Simulation summary

r²SCAN gives neutral Va(Sb) in cobalt nickel antimonide (CoNi2Sb) (space group P4/mmm) (32-atom simulation cell) a mean outward shift of the defect site's first shell of neighbours of -0.093 Å and a largest shift of a host atom of 0.184 Å. PET-MAD-S 1.6 (machine-learned potential) gives intermetallic LaPt2Au2 (space group Immm) (remark: doubtful: it relaxed to a cell whose proportions differ from the given one's by over 8%) a formation energy of -0.62 eV per atom. r²SCAN predicts that intermetallic TaCu (space group P4/nmm) has a density of states within about 0.2 eV of the Fermi level of 0.728 states/eV per atom and a mean Fermi velocity of 4.666 10⁵ m/s. GGA-PBEsol gives In4SbTe3 (space group I4/mmm) a volume of 28.6 Å³ per atom. LDA predicts that a (001) thin film of intermetallic TiNiAl2 (approximately 12 Å thick, indexed in the ordered unit cell, with Cu on the outermost Al sites) has a calculated band gap of 0.00 eV. GGA-PBEsol gives Y6ZnTe2 (space group P-62m) a density of states within about 0.4 eV of the Fermi level of 1.227 states/eV per atom. PBEsol+DMFT predicts that a vanadium substitutional on scandium (14-fold site) in scandium oxide (Sc4O) (space group C2/c) (1 out of 24) has a largest lasting moment of a d shell in the paramagnet of 1.466 μB and a largest instantaneous moment of a d shell of 2.437 μB. Measurements on AgAl (R-3m) find a volume of 17.18 Å³/atom (diffraction). GGA-PBEsol gives intermetallic AgAl (space group C2/m) a volume of 16.2 Å³ per atom. HSE gives a neutral Ga-on-Li antisite (site 1 of 2) in Li2InGaSe4 (space group I-4) (40-atom cell) a calculated widest gap near the Fermi level of 1.658 eV and a calculated gap between filled and empty levels of 1.239 eV. mBEEF predicts that titanium tungsten aluminum carbide (Ti3WAl2C2) (space group P3m1) has a density of states within about 0.4 eV of the Fermi level of 0.373 states/eV per atom. r²SCAN+rVV10 predicts that titanium tungsten chromium nitride (TiWCr2N2) (space group P4mm) has a volume of 10.3 Å³ per atom. GGA-PBEsol gives the (110) surface of hafnium titanium vanadium nitride (HfTi2V2N5) (space group I4/mmm) (film thickness 4.2 Å) a surface energy of 1.38 J/m². AM05 gives lanthanum copper oxide (La2Cu2O5) (space group Pbam) a density of states within about 0.4 eV of the Fermi level of 0.246 states/eV per atom. LDA predicts that an intermetallic Sc2Cu2Sn(110) slab (space group Cmmm) (film thickness 7.9 Å) has a density of states within about 0.2 eV of the Fermi level of 0.793 states/eV per atom. r²SCAN gives neutral Va(Mo) in intermetallic W2Mo2Ir3Pt (space group Pmm2) (32-atom cell, μi = μi(pure element)) a formation energy of 3.14 eV. r²SCAN+D3(BJ)-ATM predicts that Cl(Se) (site 2 of 10) in a sheet of hafnium zirconium titanium selenide (Hf3ZrTiSe10) (1 out of 20) has a work function of 5.06 eV.